formula; space group; functional; volume [Å³/atom]; experiment
rutile-type O2W; -; SCAN; 10.9; O2W (P21/c): volume = 11.09 Å³/atom (diffraction)
FeCo2Zn; Fm-3m; MACE-MPA-0 (machine-learned potential); 11.8; -